First-principles data

At the rev-vdW-DF2 level, a sheet of Ge2SbScSe5 shows a ΔEf of -0.62 eV/atom.
At the DFT (PBEsol) level, cubic perovskite STO shows an electron band mass of 0.54 m₀. Experimentally, SrTiO3 (Pm-3m) has an electron mass of 1.8 mₑ (roughly, a density-of-states mass, at light doping, below 9 K, from the electronic specific heat, on Nb-doped single crystals).